First-principles data

formula, space group, system, theory, remark, result, measured
TaWMo, -, "(100) slab, thickness ≈ 13 Å, Nb substituted for the outermost Mo", DFT (PBEsol), -, work function 4.18 eV, -
In₃BN₄, "P4̄3m, no. 215", "point defect Be_B, site fraction 1/8", r2SCAN+SOC, -, substitution energy 0.07 eV, -
Y₂Se₃, "C2/c, no. 15", -, r2SCAN meta-GGA, -, volume 28.9 Å³ per atom, -
Cs2CaCd2O4, C2/m, "As substituting for O (6-fold site), 1 in 12", DFT (PBEsol), -, substitution energy 4.24 eV, -
V₂Al₃, "C2/m, no. 12", "point defect Va_Al⁰ (14-fold site), 30-atom simulation cell", HSE06 hybrid DFT, -, density of states within about 0.4 eV of the Fermi level 0.359 states/eV per atom, -
V2MoFe, Fm-3m, -, HSE06 hybrid DFT, doubtful: it includes the strain energy of another functional's geometry, formation energy 0.14 eV per atom, -
CaSnO₃, "R3̄, no. 148", "point defect Gd_Ca, 25% Gd doping", r2SCAN meta-GGA, doubtful, net spin moment of the cell 7.038 μB; largest spin moment on one atom 6.906 μB, -
Ba3SnN, P63/mmc, "neutral Ba vacancy, 30-atom cell", optPBE-vdW, -, density of states within about 0.4 eV of the Fermi level 0.946 states/eV per atom, -
Nb₁₁ReAl₄, "Cc, no. 9", two widely spaced dopants, HSE06 hybrid DFT, doubtful: it includes the strain energy of another functional's geometry, interaction energy of the pair (negative for attraction) -0.033 eV, -
Hf4Ir4Co4Zn3In, P-43m, -, DFT (PBEsol), -, density 14.40 g/cm³; mean distance to the nearest neighbour 2.647 Å; lattice constant a 6.162 Å; mean distance from In to its 8 nearest neighbours 2.710 Å; mean distance from Zn to its 8 nearest neighbours 2.655 Å, -
Te₃Se₄, "C2/m, no. 12", -, BEEF-vdW, -, calculated gap between filled and empty levels 0.017 eV, -
BaSi₂, "P4₃32, no. 212", -, HSE06 hybrid DFT, -, calculated widest gap near the Fermi level 0.364 eV; calculated gap between filled and empty levels 0.364 eV, BaSi2 (Pnma): band gap 1.24 eV (diffuse reflectance)
Co₂NiSi₃, -, "(112̄0) slab, ~8 Å thick ({110} of the parent cubic lattice), outermost Co replaced by Ir", DFT (PBEsol), -, mean distance to the nearest neighbour 2.348 Å; height between the outermost atoms 6.592 Å; distance from a replaced site to the nearest atom of the rest of the film 2.352 Å, -
HfS2Br2, C2/m, "sheet, 2 layers", HSE06+D3, -, electron affinity 4.01 eV, -
Co4AlB, I422, -, DFT (PBEsol), -, density of states within about 0.4 eV of the Fermi level 1.154 states/eV per atom; spin polarisation near the Fermi level -51.29 %; largest spin moment on one atom 1.009 μB; energy of mixing from Co2B and Co2Al in the I4/mcm structure 122.5 meV/atom, -
CuSnSbSe₃, "P2₁/m, no. 11", "point defect v_Sb⁰, 24-atom simulation cell", r2SCAN meta-GGA, -, calculated widest gap near the Fermi level 0.265 eV; calculated gap between filled and empty levels 0.000 eV, -
Zr2S3Se, C2/m, "sheet, 1 layer", PET-OMat-S+D3(BJ) (machine-learned potential), -, cleavage energy 0.37 J/m², -
Hf₂Zr₃Se₇Te₃, "P1, no. 1", "point defect P_Se (site 4 of 7), site fraction 1/14", GAM, doubtful: it includes the strain energy of another functional's geometry, substitution energy 1.38 eV, -
Hf₂ZrN, "Pnna, no. 52", -, PET-MAD-S 1.6 (machine-learned potential), without LO-TO splitting, highest zone-center phonon 514 cm⁻¹, -
Ti2VO6, Pnnm, "(100) surface, 4.7 Å film", HSE06 hybrid DFT, -, ionization energy 7.06 eV, -
Ag2In2SO3, Pm, -, r2SCAN meta-GGA, -, calculated gap between filled and empty levels 0.000 eV, -
Mg₃Y₃IrPt₂ (101̄0), "P6̄2m, no. 189", d_slab = 18.9 Å, HSE06 hybrid DFT, -, density of states within about 0.2 eV of the Fermi level 0.549 states/eV per atom, -
InGa₂B₂P₅ (112̄0), "R3m, no. 160", d_slab = 7.3 Å, PET-OMAD-S+D3(BJ) (machine-learned potential), -, surface energy 0.88 J/m², -
AgVF₆, "R3̄, no. 148", "point defect Va_Ag⁰, relative to the pure elements, supercell of 32 atoms", N12, doubtful: it includes the strain energy of another functional's geometry, formation energy 2.04 eV, -